DFT results

Compound  Space group  System  Theory  Remark  Result  experiment
iron nickel gallium nitride FeNi5Ga2N2  #139  -  LDA  -  calculated band gap 0.00 eV  -
sodium iron oxide NaFeO2  #12  Ni dopant on a Fe site (NiFe), substitution level 1/8  r2SCAN  doubtful: the moment doesn't fit the electron count, so bands are partly filled on this k-mesh  net spin moment of the cell 3.622 μB; largest spin moment on one atom 3.979 μB  -
half-Heusler LiMgP  F-43m  -  PBEsol+D3(BJ)  -  calculated band gap 1.40 eV  optical gap = 2.43 eV (taken as a direct gap, at an unstated temperature)
barium aluminum tantalum oxide Ba2AlTaO6  #123  -  LDA  -  calculated widest gap near the Fermi level 0.703 eV; calculated gap between filled and empty levels 0.703 eV  -